Simulation summary

[GGA-PBEsol] La8Ge3Se5 (space group R-3m): a = 8.636 Å, unit-cell edge length c = 21.05 Å, volumetric mass density = 6.316 g/cm3, average nearest-neighbor distance = 3.030 Å, average distance from La to its 6 nearest neighbors = 3.049 Å
[GGA-PBEsol] ordered InP0.6As0.4 (space group R-3m), (11-20) surface plane, 3.9 Å film: calculated bandgap energy = 0.00 eV [measured: InP0.6As0.4 (alloy, F-43m): band gap = 0.93 eV (film, 4 K, photoluminescence)]
[rev-vdW-DF2] ZnPd4Sc2Y (space group R-3m), La on the Y site (LaY), 1 in 4: density of states N(E) averaged over approximately E_F ± 0.4 eV = 0.626 states/eV per atom
[HSE] Ni2Pt3Fe7 (space group P2/m), Co on the Fe site (CoFe) (site 4 of 5), 1 in 14 (remark: doubtful: the cells may be in different spin or electronic states, so their differences needn't come from the stated change): total magnetization of the cell = 49.26 Bohr magnetons